Simulation summary

Q: What does PBEsol0 give for a neutral interstitial He atom (He_{i}) in KNa2P in Pmmn, no. 59 (32-site supercell)?
A: The calculated widest gap near the Fermi level is 1.525 eV and the calculated gap between filled and empty levels is 1.525 eV.

Q: What does hybrid DFT (HSE06) give for a neutral vacancy on the O sublattice (V_{O}) (site 1 of 3) in langasite Ba3Fe3Si2TaO14 (46-site supercell) (remark: not the ground state)?
A: The calculated widest gap near the Fermi level is 1.962 eV, the calculated gap between filled and empty levels is 1.962 eV, the net spin moment of the cell is 30 μB and the largest spin moment on one atom is 3.999 μB.

Q: What does DD-r2SCANH give for vanadium at the Sn position in SrCaSn2O6 in Pmn2_1, no. 31 (1/8 substitution)?
A: The calculated widest gap near the Fermi level is 4.299 eV, the calculated gap between filled and empty levels is 4.299 eV, the net spin moment of the cell is 1 μB and the largest spin moment on one atom is 0.872 μB.

Q: What does LC-ωPBE give for a neutral vacancy on the Te sublattice (V_{Te}) (site 5 of 5) in Zn6SeTe5 in Cm, no. 8 (36-site supercell)?
A: The calculated widest gap near the Fermi level is 6.657 eV and the calculated gap between filled and empty levels is 6.657 eV.

Task: estimate the r2SCAN+rVV10 result for a neutral vacancy on the Sc sublattice (V_{Sc}) (site 2 of 2) in Sc4In3N7 in Immm, no. 71 (28-site supercell).
Answer: calculated widest gap near the Fermi level 1.552 eV and calculated gap between filled and empty levels 0.000 eV

Q: What does r2SCAN+SOC give for Ca4PdN2 in Cmcm (remark: doubtful)?
A: The calculated widest gap near the Fermi level is 0.769 eV and the calculated gap between filled and empty levels is 0.769 eV.

Task: estimate the r2SCAN+rVV10 result for a neutral vacancy on the Al sublattice (V_{Al}) in LiTaCoAl in F-43m, no. 216 (32-site supercell).
Answer: calculated widest gap near the Fermi level 0.756 eV and calculated gap between filled and empty levels 0.000 eV

Task: estimate the HISS result for 2H-AgAlO2.
Answer: calculated widest gap near the Fermi level 3.719 eV and calculated gap between filled and empty levels 3.719 eV
In the lab, AgAlO2 (Pna21) shows a band gap of 2.95 eV (powder).

Task: estimate the TASK result for a neutral Se vacancy (site 1 of 3) in Zn7Se6Te in Imm2 (28-atom cell).
Answer: calculated widest gap near the Fermi level 2.266 eV and calculated gap between filled and empty levels 2.266 eV

Q: What does DFT (PBEsol) give for a neutral Se antisite on the S site (Se_{S}) (site 1 of 3) in Ge7S3Se4 in Cm, no. 8 (42-site supercell)?
A: The calculated widest gap near the Fermi level is 0.207 eV and the calculated gap between filled and empty levels is 0.207 eV.

Q: What does hybrid DFT (HSE06) give for Sr at the Ba position (Sr_{Ba}) in Ba2CaAl2P4 in C2/m, no. 12 (8.33% Sr doping)?
A: The calculated widest gap near the Fermi level is 1.045 eV and the calculated gap between filled and empty levels is 1.045 eV.

Q: What does HSE06+D3(BJ) give for a neutral Se vacancy (site 1 of 5) in In5Ga3Te3Se5 in P1 (32-atom cell)?
A: The calculated widest gap near the Fermi level is 0.871 eV and the calculated gap between filled and empty levels is 0.871 eV.

Task: estimate the HISS result for Tl at the Cd position (Tl_{Cd}) (site 1 of 2) in Cd2Zn5Te7 in R3m, no. 160 (1/6 substitution).
Answer: calculated widest gap near the Fermi level 0.814 eV, calculated gap between filled and empty levels 0.475 eV, net spin moment of the cell 1 μB and largest spin moment on one atom 0.189 μB

Q: What does hybrid DFT (HSE06) give for Ga at the Hg position (Ga_{Hg}) in wurtzite-stannite Cu2HgGeS4 in Pmn2_1, no. 31 (1/4 substitution)?
A: The calculated widest gap near the Fermi level is 1.005 eV and the calculated gap between filled and empty levels is 0.000 eV.
In the lab, undoped Cu2HgGeS4 (high-temperature orthorhombic, Pmn21) shows a band gap of 1.6 eV.

Task: estimate the SG4 result for a neutral vacancy on the Se sublattice (V_{Se}) (site 1 of 2) in CaMg5Se6 in C2/m, no. 12 (36-site supercell).
Answer: calculated widest gap near the Fermi level 0.905 eV and calculated gap between filled and empty levels 0.905 eV

Task: estimate the r2SCAN+D3(BJ) result for P substituting for Se (site 1 of 2) in Tl2Hg3Se4 in C2/c (1 in 16).
Answer: calculated widest gap near the Fermi level 1.178 eV and calculated gap between filled and empty levels 0.000 eV
Experimentally, undoped Tl2Hg3Se4 (C2/c) has an optical gap of 1.57 eV (at an unstated temperature).